## tetragonal Cs2TeI4 [#139], Sb_Te, 1 out of 4
HSE06 results
calculated maximum gap around the Fermi energy: 1.882 eV
calculated HOMO-LUMO gap: 1.882 eV
total spin magnetic moment of the cell: 1 μ_B
maximum local spin moment: 0.566 μ_B

## orthorhombic CuSiO3 [#51]
HSE06+D3(BJ) results
remark: not the ground state; doubtful
calculated maximum gap around the Fermi energy: 3.800 eV
measured: CuSiO3 (dehydrated dioptase, R-3): band gap = 3.52 eV (powder, 300 K, UV-VIS reflectance)

## monoclinic NbTaAl2O8 [#5], neutral Va_O (site 2 of 4), 24-atom simulation cell
DSH results
calculated maximum gap around the Fermi energy: 2.707 eV
calculated HOMO-LUMO gap: 2.349 eV

## ZrSiO4 [I41/amd]
HSE06 results
calculated maximum gap around the Fermi energy: 6.469 eV
calculated HOMO-LUMO gap: 6.469 eV
measured: band gap = 6.5 eV (body-centred tetragonal, approximate)

## triclinic Al5InP2Sb4 [#1]
HSE06 results
calculated maximum gap around the Fermi energy: 0.979 eV
calculated HOMO-LUMO gap: 0.979 eV

## orthorhombic NiMgO2 [#47], Cl_O (next to 4 Mg and 2 Ni), 1 out of 24
DD-RSH-CAM results
calculated maximum gap around the Fermi energy: 1.105 eV
calculated HOMO-LUMO gap: 1.042 eV
total spin magnetic moment of the cell: 1 μ_B
maximum local spin moment: 1.818 μ_B

## rhombohedral ZnHg2CdS4 [#160]
HSE06 results
calculated maximum gap around the Fermi energy: 1.258 eV
calculated HOMO-LUMO gap: 1.258 eV

## rhombohedral graphite (C), Cl_C, 3.12% Cl doping
B3PW91 results
remark: doubtful
calculated maximum gap around the Fermi energy: 0.598 eV
total spin magnetic moment of the cell: 1 μ_B
measured: undoped C (diamond): band gap = 5.47 eV (near room temperature)

## Cd2ZnSSe2 [P3m1], neutral H interstitial, 36-atom cell
PBEsol+D3(BJ) results
calculated maximum gap around the Fermi energy: 0.555 eV
calculated HOMO-LUMO gap: 0.000 eV

## hexagonal In3BN4 [#186], Ga_B, 16.7% Ga doping
DSH results
calculated maximum gap around the Fermi energy: 1.237 eV
calculated HOMO-LUMO gap: 1.237 eV

## monoclinic Al2Ga2PAs3 [#8], O_As (site 4 of 4), 1 out of 12
LDA results
remark: doubtful
calculated maximum gap around the Fermi energy: 0.201 eV

## rhombohedral UCa3O6 [#148]
HISS results
calculated maximum gap around the Fermi energy: 5.234 eV
calculated HOMO-LUMO gap: 5.234 eV

## trigonal SrBa2S3 [#164], Ca_Ba, 1 out of 18
HSE06 results
calculated maximum gap around the Fermi energy: 3.190 eV
calculated HOMO-LUMO gap: 3.190 eV

## orthorhombic PdCaO3 [#63], neutral Va_O (4-fold site), 30-atom simulation cell
r2SCAN results
calculated maximum gap around the Fermi energy: 0.231 eV
calculated HOMO-LUMO gap: 0.231 eV

## monoclinic ordered AgTe0.5S1.5 [#9], Se_S (site 3 of 3), 16.7% Se doping
HSE06 results
calculated maximum gap around the Fermi energy: 2.375 eV
calculated HOMO-LUMO gap: 2.375 eV

## BeH2 [I-42d], neutral Be vacancy, 48-atom cell
v2-sregTM results
calculated maximum gap around the Fermi energy: 4.058 eV
calculated HOMO-LUMO gap: 4.058 eV

## orthorhombic SnCdO2 [#25]
HSE06+D3(BJ) results
calculated maximum gap around the Fermi energy: 1.173 eV

## monoclinic ordered HfS0.75Se1.25 [#6]
HSE06+D3(BJ) results
calculated maximum gap around the Fermi energy: 1.257 eV
calculated HOMO-LUMO gap: 1.257 eV

## 24R-SiC
B1WC results
calculated maximum gap around the Fermi energy: 2.686 eV
calculated HOMO-LUMO gap: 2.686 eV
measured: band gap = 2.73 eV (24R)

## orthorhombic B4P2AsSb [#25], neutral Va_B (next to 2 As and 2 P), 32-atom simulation cell
CAM-B3LYP results
remark: doubtful
calculated maximum gap around the Fermi energy: 1.580 eV
total spin magnetic moment of the cell: 0.250 μ_B
maximum local spin moment: 0.060 μ_B

## trigonal Zn5HgSe3Te3 [#156], neutral Se_Zn (site 3 of 5), 36-atom simulation cell
HSE06 results
calculated maximum gap around the Fermi energy: 1.083 eV
calculated HOMO-LUMO gap: 1.083 eV

## wurtzite AlN [#186]
r2SCAN+rVV10 results
calculated maximum gap around the Fermi energy: 4.877 eV
calculated HOMO-LUMO gap: 4.877 eV
measured: band gap = 6.2 eV (2H, direct)

## In5Ga3Se5S3 [P3m1]
HSE06+D3(BJ) results
calculated maximum gap around the Fermi energy: 1.340 eV
calculated HOMO-LUMO gap: 1.340 eV

## orthorhombic OsCl4 [#65]
HSE06+D3(BJ) results
calculated maximum gap around the Fermi energy: 2.026 eV
calculated HOMO-LUMO gap: 2.026 eV
maximum local spin moment: 1.270 μ_B